HfIr₅Al₄ intermetallic (P4/mmm, tetragonal) (+1.5% uniaxial strain along [001]) was studied in PET-OMat-S (machine-learned potential), where its total energy per atom referenced to zero strain equals 2.783 meV atom⁻¹ and its uniaxial stress (+ tensile, − compressive) equals 4.117 GPa.
Within mBEEF, Pb2FeTaO6 (Pmm2) (+2% uniaxial strain along [001]) (remark: not the ground state) is found to have a magnetic moment per atom of 0.50 Bohr magnetons per atom.
Ga2AlB2As5 (P1) was studied in HSE06 hybrid DFT (remark: doubtful: it includes the strain energy of another functional's geometry), where its E − E(Cm order, 42% unlike pairs) equals -2.422 meV atom⁻¹.
MgCdSSe (R3m, rhombohedral) (on the lattice of MgZnSSe) was studied in r2SCAN meta-GGA, where its direction-averaged hole mass m_h (harmonic mean) equals 0.478 m_0.
B1 neptunium monosulfide was studied in GGA-PBEsol, where its cell volume per atom equals 19.9 Å3/atom.
Hf2Pd3Ag (P4mm) was studied in r2SCAN meta-GGA, where its C33 equals 258.0 GPa, its C44 equals 68.55 GPa, its ν (Hill average) equals 0.329, its aggregate compressional wave velocity V_P equals 4.427 km s⁻¹, its v_t (polycrystal) equals 2.234 km s⁻¹ and its Debye temperature Θ_D from the average sound velocity equals 289.2 K.
Within revTPSS, NaCrS₂ (sodium chromium disulfide) (P-3m1, trigonal) is found to have a cell volume per atom of 17.9 Å3/atom. As measured, NaCrS2 (R-3m) has a volume of 17.77 Å³/atom (300 K, diffraction).
Within r2SCAN meta-GGA, AgPS₃ (Immm, orthorhombic) is found to have a photon energy at which the absorption coefficient reaches 10 μm⁻¹ of 3.022 eV, a power reflection coefficient at 589 nm of 19.73 %, a RI at 589 nm of 2.590, an optical extinction coefficient at a wavelength of 589 nm of 0.135, a RI at 193 nm of 2.355 and an optical extinction coefficient at a wavelength of 193 nm of 1.122.
InGa₄Al₂Sb₇ (indium gallium aluminum antimonide) (R3m, rhombohedral) was studied in r2SCAN meta-GGA, where its a-axis lattice constant equals 4.392 Å, its c equals 75.30 Å, its ρ_calc equals 5.149 g/cm^3, its nearest-neighbor distance averaged over all atoms equals 2.672 Å, its shortest bond length from In to its first coordination sphere equals 2.759 Å and its longest In bond length in the first coordination shell equals 2.826 Å.
Ti₃Cr₃C₄ (titanium chromium carbide) (P3m1, trigonal) was studied in r2SCAN meta-GGA (remark: doubtful), where its heat of formation equals -0.28 eV per atom.
Within r2SCAN meta-GGA, Sr2Ta2O7 (Cmc21) is found to have a longest Sr bond length in the first coordination shell of 2.892 Å.
Cs2CrF4 (I4/mmm) was studied in GGA-PBEsol (remark: not the ground state; doubtful), where its average electron effective mass equals 2.50 m_0.
Within PET-OMat-S (machine-learned potential), Mg₂PtAl intermetallic (P6₃/mmc, hexagonal) is found to have a lowest Γ-point phonon frequency excluding acoustic modes (imaginary reported as negative) of 69.76 1/cm.
C₂₀H₂₀S₂ (P-1, triclinic) (at 2 GPa) was studied in r2SCAN+D3(BJ), where its longest H bond length in the first coordination shell equals 1.093 Å and its volume change equals -12.18 %.
Within DFT-LDA, CoNi₅ intermetallic (P-62m, hexagonal) is found to have a magnetic moment per atom of 0.80 Bohr magnetons per atom.
Zr₃Au₃Zn₃Al₂Ga (P-1, triclinic) was studied in BEEF-vdW, where its electronic density of states near the Fermi level (within about 0.4 eV) equals 0.528 states/eV per atom.